{"compound": "SiTe", "space_group": "R3m", "method": "optB86b-vdW", "cell volume per atom [Å3/atom]": 25.1}
{"compound": "chalcopyrite SnMgAs2", "method": "HSE06 hybrid DFT", "cell volume per atom [Å3/atom]": 27.7}
{"compound": "Bi16Cs20N", "space_group": "Pm", "system": "no spin", "method": "r2SCAN+rVV10", "cell volume per atom [Å3/atom]": 46.1}
{"compound": "CrB-type LaGa", "space_group": "Cmcm", "method": "r2SCAN+rVV10", "cell volume per atom [Å3/atom]": 27.6}
{"compound": "ordered Sr2Mg0.125Zn0.875P2", "space_group": "P1", "method": "HSEsol", "cell volume per atom [Å3/atom]": 24.8}
{"compound": "V2MgO6", "space_group": "Pnma", "experimental value": "V2MgO6 (C2/m): volume = 11.28 Å³/atom (diffraction)", "method": "r2SCAN meta-GGA", "cell volume per atom [Å3/atom]": 10.7}
{"compound": "RuTaB", "space_group": "Pmma", "method": "r2SCAN+rVV10", "cell volume per atom [Å3/atom]": 12.0}
{"compound": "Hf3MgN4", "space_group": "I4/mmm", "method": "r2SCAN+rVV10", "cell volume per atom [Å3/atom]": 11.2}